DFT results

AlAuTe2 (I-42d), in the unit cell of AuGaTe2 | DFT-r2SCAN (remark: without LO-TO splitting) | top zone-centre optical mode 310 cm^-1
RbInF2Cl2 (P4/mmm), on the lattice of CsInF2Cl2 | mBJ | calculated smallest valence-to-conduction band gap at the same k-point 5.703 eV
TiN (titanium(III) nitride), biaxially strained by +1% in the (111) plane | SCAN+rVV10 | mean atomic volume 10 Å³/atom [observed: unstrained TiN (Fm-3m): volume = 9.51 Å³/atom (diffraction)]
CoRu2 (P-62m) | HISS | calculated E_g 0.0 eV
ordered Hf0.5Zr0.5N (P4/mmm) | DFT-HSE06 | density of electronic states g(E) within roughly 0.2 eV on either side of the Fermi level 0.269 states/eV per atom | mean Fermi velocity ⟨v_F⟩ 11.09 10⁵ m/s
Hg2Mg2TeSe3 (Cm) | optB86b-vdW (remark: doubtful: it includes the strain energy of another functional's geometry) | ΔH_f -0.6 eV per atom
CdHgBeO3 (Imm2) | DFT-r2SCAN | D_calc 8.146 g cm⁻³ | average nearest-neighbor distance 1.959 Å | a 3.096 Å | unit cell dimension b 3.101 Å | cell parameter along the c axis 15.71 Å | mean bond length between the O site and its 4 nearest neighbours 2.051 Å
In5N4P (R3m) | DFT-r2SCAN | mean atomic volume 17 Å³/atom
ZrNiGe (P-62m) | DFT-PBEsol | density of electronic states g(E) within roughly 0.2 eV on either side of the Fermi level 0.544 states/eV per atom | G_Hill 75.57 GPa | Young's modulus (Voigt–Reuss–Hill average) 196.7 GPa | stiffness matrix element C11 232.9 GPa | stiffness matrix element C12 125.2 GPa | stiffness matrix element C13 128.2 GPa
SnHgS2 (P3m1) | WC (remark: doubtful: it includes the strain energy of another functional's geometry) | ΔH_f -0.3 eV per atom
scheelite-type strontium molybdate(VI), biaxially strained by +4.5% in the (100) plane | DFT-PBEsol | static dielectric constant ε_0 11 [observed: unstrained SrMoO4 (I41/a): static permittivity = 9.49 (ceramic, microwave frequency)]
Ir2InPb (P4/mmm) | MACE-MPA-0 (machine-learned potential) | stiffness matrix element C44 2.36 GPa | Poisson's ratio (Hill) 0.456 | polycrystalline P-wave velocity 3.226 km s⁻¹ | shear sound speed (polycrystalline) 0.920 km s⁻¹ | elastic Debye temperature θ_D 118.6 K